HSEsol predicts that BaAg2AlSe4 (I222) has a calculated band gap of 0.00 eV.

DFT (r2SCAN) gives Na2ScRuO6 (I4/mmm) a calculated band gap of 0.00 eV.

hybrid DFT (HSE06) gives HfTaW2Ge2 (P4mm) (on the lattice of HfTaV2Ge2) a calculated band gap of 0.00 eV.

HSE06@PBE gives Ca2NCl (R-3m) (+4.5% shear strain between [1-100] and [11-20]) a calculated band gap of 3.53 eV.

hybrid DFT (HSE06) predicts that In2Ga3P4Sb (Cm) (-2.4% uniaxial strain along [010]) has a calculated band gap of 1.35 eV.

WC gives Ag3P11 (Cm) a calculated band gap of 0.74 eV.

TM predicts that beta-Mn-type Mo3Al2C (+1.5% biaxial strain in the (110) plane) has a calculated band gap of 0.00 eV. Measurements on unstrained Mo3Al2C (P4132) find a band gap of 0 eV (a metal, no gap).

hybrid DFT (HSE06) predicts that Eu2Zn7Al (P-4m2) (+2% uniaxial strain along [110], other dimensions held) has a calculated band gap of 0.00 eV.

DD-RSH-CAM gives C14H10Br2 (P2_1/c) a calculated band gap of 6.22 eV.

mBEEF predicts that Mn8P2Sb5As (Cm) has a calculated band gap of 0.00 eV.

HISS gives Sr2Cu2GaGe3 (Amm2) a calculated band gap of 0.00 eV.

PBEsol+D3(BJ) predicts that Sr2CaMgCl8 (Cmmm) (-1% biaxial strain in the (100) plane) has a calculated band gap of 4.69 eV.